Calculated properties

compound	space group	case	theory	remark	result	measured
Y2BiO2	Cmce	(100) surface	r2SCAN	perhaps lowered by a distortion	surface energy 1.10 J/m²	-
NaTa2N3	P63/mmc	-	r2SCAN	-	formation energy -1.03 eV per atom	-
Cu29Se16	P-1	-	r2SCAN	-	volume 18.1 Å³ per atom	-
Hf6Ge7Se7	I4/mmm	-	r²SCAN+rVV10	-	bulk modulus 101 GPa	-
RbCd18Zn17Se35Cl	Pm	-	HSEsol	-	theoretical band gap 1.65 eV	-
LaUSe2	R-3m	-	r2SCAN	-	density 8.16 g/cm³; cohesive energy 5.45 eV/atom; states at Fermi level 0.68 per eV per atom	-
RhSi	P21/c	-	r2SCAN	-	density 7.96 g/cm³; energy above competing phases 49 meV/atom; cohesive energy 5.84 eV/atom; states at Fermi level 0.10 per eV per atom	RhSi (B20, P213): density = 8.5 g/cm³ (X-ray density)
Ca2Lu2O5	R-3m	-	r²SCAN+rVV10	-	magnetic moment 0.00 μB per atom	-
CsTlMgSnO4	P21	-	HSE06	-	magnetic moment 0.00 μB per atom	-
Li3PoF	Pm-3m	-	r²SCAN+rVV10	-	theoretical band gap 2.94 eV	-
Mg3ZnIn8S16	P2/m	-	r²SCAN+rVV10	-	bulk modulus 78 GPa	-
SbAs3S4F6	Pbcm	-	HSE06	-	theoretical least direct gap 3.48 eV; theoretical band gap with spin-orbit coupling 3.18 eV	-
Ti6TaRu7	R-3	(11-20) surface	r2SCAN	-	work function 3.87 eV	-
LaNiIrAs2	P4/nmm	(111) surface, nonmagnetic calculation	r2SCAN	-	surface energy 1.02 J/m²	-
Ba5Nb6O18	P4/mmm	-	r2SCAN	-	magnetic moment 0.00 μB per atom	-
MgMoB4	Immm	-	r2SCAN	-	magnetic moment 0.00 μB per atom	-
WMoS4	Pnma	-	r²SCAN+rVV10	-	magnetic moment 0.00 μB per atom	-
Ba4Fe3V(SO4)8	P-1	-	r²SCAN+U	-	formation energy -2.11 eV per atom	-
B2Te3O12	R-3m	-	HSE06	-	theoretical band gap 3.01 eV	-
Sr4Sb6O19	I23	-	r²SCAN, with faces that a learned potential relaxed and DFT didn't	-	formation energy of a 5 nm particle, from slabs that a learned potential relaxed and DFT didn't -1.981 eV per atom	-
BaTa8C8	P-42m	-	r2SCAN	-	magnetic moment 0.00 μB per atom	-
perovskite SrIrO3	Pnma	(011) surface	r2SCAN	-	work function 3.87 eV	SrIrO3 (orthorhombic perovskite, Pnma): work function = 5.3 eV (film, XPS secondary electron cut-off)
NaSr2YOs4Si4	P4/mmm	-	r2SCAN	-	mean surface energy of the equilibrium shape 0.64 J/m²; share of the equilibrium shape on its main form of face 72 %; flatness of the equilibrium shape 4.97; elongation of the equilibrium shape 1; sphericity of the equilibrium shape 0.62; formation energy of a 5 nm particle -0.397 eV per atom	-
Cu2Mo4O13	P-1	-	r2SCAN	-	bulk modulus 34 GPa	-